Computed values

- InGe2SbTe5 (P3m1): r2SCAN+rVV10 D_calc 6.32 g/cm3, energy relative to competing phases 44 meV/atom, crystal binding energy relative to isolated atoms 3.05 eV atom⁻¹, DOS at E_F 0.07 per eV per atom; vs measured: InGe2SbTe5 (trigonal, P-3m1): density 6.4356 g/cm³ (X-ray density from lattice parameters)
- tetragonal Ni2B (dinickel boride) (I4/mcm), (111) surface, non-spin-polarized: r2SCAN surface energy 2.59 J m-2
- cubic Sn7Ti8NiF48 (Fm-3m): PBE0 (remark: the magnetic order is undecided) site magnetic moment (max.) 1.81 μB, magnetisation μ_0M 0.02 T
- (0001)-oriented trigonal Zr8O2N surface (P-3m1): r2SCAN surface energy 1.45 J m-2
- molybdenite (moly disulfide) (P63/mmc): r2SCAN+D4 bulk elastic modulus 55 GPa; vs measured: bulk modulus 53.4 GPa
- monoclinic FeLa4Si5O18 (Pm): r2SCAN D_calc 4.25 g/cm3, energy relative to competing phases 86 meV/atom, crystal binding energy relative to isolated atoms 6.52 eV atom⁻¹
- InOsO4 (P21/c): r2SCAN ΔE_f -1.41 eV atom⁻¹
- cubic RhFe3 (Fm-3m): r2SCAN mean atomic volume 12.6 Å3/atom
- PuPd2Si2 (I4/mmm), (103) surface: r2SCAN surface energy 1.36 J m-2
- orthorhombic Rh4Mo3 (Cmcm): r2SCAN mean atomic volume 14.3 Å3/atom
- (101)-oriented monoclinic MnSiB surface (P21/m): r2SCAN work function φ 4.84 eV
- trigonal MgSb2O6 (magnesium antimonate) (P-31m): a hybrid's calculation of manganese's light (HSE06 ΔSCF on r2SCAN+U's structure, scaled to measurement) photon energy of Mn(II) emission 2.209 eV
- alpha-cristobalite GeO2 (P41212), Sb on Ge's site: the study of a defect in HSE06 (with r2SCAN's lattice and size correction) donor ionisation energy E_C − E_D calculated with HSE06 1.83 eV, E_A − E_VBM of the defect (HSE06) 3.89 eV, deepest defect level from the nearest band edge (HSE06) 1.83 eV
- cubic GaIrNb6 (Pm-3): r2SCAN modulus of rigidity 93 GPa, elastic modulus (E) 241 GPa
- Hg3BeSe4 (I-42m): r2SCAN net magnetization 0.00 Bohr magnetons per atom
- (10-12)-oriented hexagonal ZrNi2Ge surface (P63/mmc): r2SCAN surface energy 2.03 J m-2